## FeCrGe (Pnma)
r²SCAN results
mean atomic volume: 13.8 Å3/atom

## RuSr4O6 (R-3c)
r²SCAN results
mean atomic volume: 14.8 Å3/atom

## ScOBr (scandium oxybromide) (R-3m)
r²SCAN+D4 results
mean atomic volume: 17.9 Å3/atom
expt.: ScOBr (Pmmn): volume = 20.36 Å³/atom (293 K, diffraction)

## TiZr2O6 (P21/c)
r²SCAN results
mean atomic volume: 11.1 Å3/atom

## MoCuTe2S6 (P1)
r²SCAN+rVV10 results
mean atomic volume: 24.2 Å3/atom

## HgBaKSb (P4/nmm)
r²SCAN results
mean atomic volume: 36.8 Å3/atom

## AlTa3N6 (R3)
r²SCAN results
mean atomic volume: 11.0 Å3/atom

## MoLuGe (Pnma)
r²SCAN results
mean atomic volume: 18.6 Å3/atom